Simulation summary

Calculations on hexagonal TiReSi(10-10) surface (P-62m) (7.8 Å film) with DFT-PBE (remark: doubtful: it includes the strain energy of another functional's geometry) yield a surface energy of 2.9 J m-2. With DFT-r2SCAN, we obtain for KTlTiF6 (P3m1) (remark: doubtful) an electron band mass of 8.69 mₑ. Calculations on eta-AuSn4 (Ccce) with DFT-PBE yield a lattice parameter a of 6.610 Å, a cell length b of 11.98 Å, a length of lattice vector c of 6.660 Å, a theoretical density of 8.464 g cm⁻³, an average nearest-neighbour interatomic distance of 2.913 Å and a shortest nearest-neighbor distance of 2.913 Å. Experimentally, it has a = 6.547, b = 11.757, c = 6.496 Å (X-ray diffraction, on the paper's own axes). Experimentally, AuSn4 (Aea2) has a density of 8.931 g/cm³ (297.8 K, specific gravity of alloy at this composition). Calculations on a neutral Bi antisite on the S site (Bi_S) in beta-KBiS2 (28-atom cell) with DFT-r2SCAN yield a net spin magnetic moment per cell of 1 Bohr magnetons and a largest atomic spin magnetic moment of 0.246 Bohr magnetons. Calculations on orthorhombic W4MoN5 (Amm2) with PET-OMAD-S (machine-learned potential) yield an arithmetic mean of the Voigt and Reuss shear moduli of 116.5 GPa and a VRH-averaged elastic modulus E of 314.7 GPa. Calculations on orthorhombic MgZn3S4(100) surface (Pmn21) (5.7 Å film) with DFT-PBEsol yield an average nearest-neighbour interatomic distance of 2.282 Å, a slab thickness between the outermost nuclei of 4.212 Å and a shortest nearest-neighbor distance of 2.234 Å. With GFN1-xTB (tight binding), we obtain for N substituting for C in CSi3 (R-3m) (1 in 8) a N(E) within ~0.4 eV of EF of 0.199 states/eV per atom. With MACE-MPA-0 (machine-learned potential), we obtain for rhombohedral Si2CGe (R3m) an average volume per atom of 15 Å3/atom.